{"formula": "Nb3CuAu2Zn6", "sg": "Cmmm", "case": "-1.2% uniaxial strain along [010]", "xc": "CHGNet 0.3.0 (machine-learned potential)", "V/N [Å³/atom]": 15.7}
{"formula": "TeCl", "sg": "C2/m", "xc": "LDA", "V/N [Å³/atom]": 27.1}
{"formula": "Hg7STe6", "sg": "R-3m, no. 166", "xc": "PBEsol", "V/N [Å³/atom]": 26.0}
{"formula": "HfZnAl2", "sg": "P4/mmm, no. 123", "xc": "HSE06", "V/N [Å³/atom]": 16.6}
{"formula": "diplatinum silicide (Pt2Si)", "sg": "I4/mmm, no. 139", "xc": "PBEsol", "V/N [Å³/atom]": 15.3, "experiment": "volume 15.49 Å³/atom (diffraction)"}
{"formula": "pyrite-type nickel diphosphide", "xc": "PBEsol", "V/N [Å³/atom]": 13.1, "experiment": "NiP2 (C2/c): volume 14.50 Å³/atom (diffraction)"}
{"formula": "Pd5Ni", "sg": "P4/mmm, no. 123", "xc": "PBEsol", "V/N [Å³/atom]": 13.9}
{"formula": "MoP", "sg": "P-6m2", "case": "+1.6% uniaxial strain along [1-100]", "xc": "r2SCAN+SOC", "V/N [Å³/atom]": 14.5, "experiment": "unstrained MoP (P-6m2): volume 14.35 Å³/atom (diffraction)"}
{"formula": "NbAl2", "sg": "P6/mmm, no. 191", "xc": "SevenNet-0 (machine-learned potential)", "remark": "doubtful: it relaxed to a cell whose proportions differ from the given one's by over 8%", "V/N [Å³/atom]": 16.5}
{"formula": "A15 V3Pt", "case": "+1.6% biaxial strain in the (001) plane", "xc": "MS-PBEl", "V/N [Å³/atom]": 13.9, "experiment": "unstrained V3Pt (Pm-3n): volume 13.89 Å³/atom (diffraction)"}
{"formula": "Au4In7Pd", "sg": "P-43m, no. 215", "xc": "r2SCAN", "V/N [Å³/atom]": 22.9}
{"formula": "sinoite (disilicon dinitride oxide)", "xc": "mBEEF", "V/N [Å³/atom]": 11.8, "experiment": "volume 11.81 Å³/atom (diffraction)"}
{"formula": "TaMo2Pt", "sg": "Ama2, no. 40", "xc": "PET-MAD-S 1.6 (machine-learned potential)", "V/N [Å³/atom]": 16.0}
{"formula": "Mg5CdTe6", "sg": "Pm", "xc": "r2SCAN", "V/N [Å³/atom]": 34.0}
{"formula": "CaNiSn3", "sg": "I4mm", "xc": "PBEsol", "V/N [Å³/atom]": 23.3}
{"formula": "AuSeCl", "sg": "P-1", "xc": "HSE06+D3(BJ)", "V/N [Å³/atom]": 25.5}
{"formula": "NaAgGa2Te4", "sg": "I-4, no. 82", "xc": "PBEsol", "V/N [Å³/atom]": 31.7}
{"formula": "Zr2VC3", "sg": "P-3m1, no. 164", "xc": "mBEEF", "V/N [Å³/atom]": 11.5}
{"formula": "magnesium orthovanadate (Mg3V2O8)", "sg": "R-3m, no. 166", "xc": "PET-OMAD-S+D3(BJ) (machine-learned potential)", "V/N [Å³/atom]": 10.7}
{"formula": "Ta2Nb2C3", "sg": "R3m, no. 160", "xc": "r2SCAN+rVV10", "V/N [Å³/atom]": 12.3}
{"formula": "NdInOSe2", "sg": "P4/nmm, no. 129", "case": "at 1.5 GPa", "xc": "PBEsol", "V/N [Å³/atom]": 20.6}
{"formula": "hexagonal cadmium telluride", "case": "at 4 GPa", "xc": "PBEsol", "V/N [Å³/atom]": 31.6, "experiment": "CdTe (F-43m) at ambient pressure: volume 34.01 Å³/atom (diffraction)"}
{"formula": "CrB-type YCo", "sg": "Cmcm, no. 63", "xc": "MS-PBEl", "V/N [Å³/atom]": 20.2}
{"formula": "cubic barium zirconate", "sg": "Pm-3m, no. 221", "xc": "MACE-MPA-0 (machine-learned potential)", "V/N [Å³/atom]": 15.4, "experiment": "volume 14.73 Å³/atom (diffraction)"}
{"formula": "B1 indium nitride", "case": "-0.8% biaxial strain in the (110) plane", "xc": "HSE06", "V/N [Å³/atom]": 12.3, "experiment": "unstrained InN (P63mc): volume 15.39 Å³/atom (diffraction)"}
{"formula": "In2Ga2S3Se", "sg": "P3m1, no. 156", "case": "at 3 GPa", "xc": "HSE06+D3", "V/N [Å³/atom]": 23.0}
{"formula": "SrCa3S4", "sg": "P4/mmm", "xc": "r2SCAN", "V/N [Å³/atom]": 24.3}
{"formula": "Li2CaPbBr6", "sg": "R3", "xc": "r2SCAN", "V/N [Å³/atom]": 29.0}
{"formula": "Mg2ScAu", "sg": "F-43m, no. 216", "xc": "AM05+SOC", "V/N [Å³/atom]": 18.8}
{"formula": "NiAuBi3", "sg": "P2_1/m, no. 11", "xc": "HISS", "V/N [Å³/atom]": 24.5}
{"formula": "W2Al", "sg": "P-3m1", "xc": "r2SCAN", "V/N [Å³/atom]": 15.5}
{"formula": "Cd2InN", "sg": "R-3m, no. 166", "xc": "r2SCAN+SOC", "V/N [Å³/atom]": 18.7}